FeMn5Ni6 [C2/m, No. 12] | hybrid DFT (HSE06) (remark: doubtful: it relaxed to a cell whose proportions differ from the given one's by over 8%) | mean density of states in a window of roughly ±0.4 eV centred on EF 0.226 states/eV per atom | spin polarization P close to the Fermi level -5.09 % | maximum local spin moment 4.056 Bohr magnetons
Nb2Pd [P4/nmm, No. 129] | optPBE-vdW | mean density of states in a window of roughly ±0.2 eV centred on EF 0.867 states/eV per atom
chalcopyrite zinc tin antimonide | DFT (LDA) (remark: doubtful: it includes the strain energy of another functional's geometry) | formation energy from the elements -0.02 eV atom⁻¹
Pb2AlTaO6 [Fm-3m] | hybrid DFT (HSE06) | calculated band gap Eg 3.78 eV
La3N5O2Ta2 [I4/mmm, No. 139] | DFT (r2SCAN) | electron band mass 0.19 m0
NdSe3 [Cmcm, No. 63], fixed NdTe3 cell | rev-vdW-DF2 | mean density of states in a window of roughly ±0.2 eV centred on EF 0.858 states/eV per atom | spin polarization P close to the Fermi level 48.95 % | maximum local spin moment 2.920 Bohr magnetons
S2TaTe2W [P3m1, No. 156], biaxial ε∥ = -3.6%, (0001) plane | DFT (LDA) (remark: doubtful: the average over energy may be far from the value at the Fermi level itself, and can even change the other way) | mean density of states in a window of roughly ±0.4 eV centred on EF 0.510 states/eV per atom
RuN3O3I [P63mc], on the lattice of RuN3O3Br | rVV10 | calculated band gap Eg 0.73 eV
As2PdY [P4/nmm, No. 129] | PET-OMat-S (machine-learned potential) | bulk elastic modulus 86 GPa
Nb7Mo [I4/mmm] | OFR2 | cell volume per atom 17.3 Å³ per atom
MnCo2Al [P42/mmc] | DFT-PBEsol | spin polarization P close to the Fermi level 67.99 % | maximum local spin moment 2.653 Bohr magnetons | ΔE vs. Fm-3m order 47.74 meV atom⁻¹
In2Ir [Fm-3m, No. 225], fixed IrPb2 cell | hybrid DFT (HSE06) | mean density of states in a window of roughly ±0.2 eV centred on EF 0.444 states/eV per atom | average vF 9.490 10⁵ m/s
Li2PdAl [F-43m] | OFR2 | mean density of states in a window of roughly ±0.2 eV centred on EF 0.368 states/eV per atom | average vF 8.519 10⁵ m/s
Ta8V [I4/mmm, No. 139], fixed VMo8 cell | vdW-DF2 | mean density of states in a window of roughly ±0.2 eV centred on EF 1.328 states/eV per atom
CdCu2Se2SiTe2 [C2, No. 5] | MS-PBEl | formation energy from the elements -0.23 eV atom⁻¹
GeMn8 [I4/mmm, No. 139], biaxial ε∥ = -1.6%, (001) plane | HSEsol | mean density of states in a window of roughly ±0.2 eV centred on EF 0.526 states/eV per atom | strain energy 6.797 meV atom⁻¹ | average in-plane normal stress (+ tensile, − compressive) -6.648 GPa
C4H10S [P1] | rVV10 | cell volume per atom 9.0 Å³ per atom
C6H2F4O2 [P21/c, No. 14] | GLLB-SC (remark: doubtful) | directionally averaged hole effective mass (harmonic mean) 8.783 m0
AlFeRu2 [Fm-3m, No. 225], biaxial ε∥ = +0.8%, (110) plane | HISS (remark: not the ground state) | net magnetic moment μ 1.12 Bohr magnetons per atom
vanadium disilicide [I4/mmm, No. 139] | MACE-MPA-0 (machine-learned potential) | bulk elastic modulus 193 GPa [expt.: VSi2 (P6222): bulk modulus = 167.2 GPa (single crystal, Hill average of measured single-crystal elastic constants)]
AlCoCu5 [I4mm, No. 107] | GAM | net magnetic moment μ 0.25 Bohr magnetons per atom
GeS2Sr [P4/mmm, No. 123] | LAK | formation energy from the elements -1.22 eV atom⁻¹
Ag2Rb2Se4Zr [C222, No. 21] | TASK | strong-absorption onset (α = 10 μm⁻¹) 3.496 eV | reflectance R at λ = 589 nm 14.52 % | n at 589 nm 2.231 | extinction coefficient k at 589 nm 0.000 | n at 193 nm 1.851 | extinction coefficient k at 193 nm 0.784
AsW [Pnma, No. 62], biaxial ε∥ = +2%, (001) plane | DFT (r2SCAN) | cell volume per atom 16.7 Å³ per atom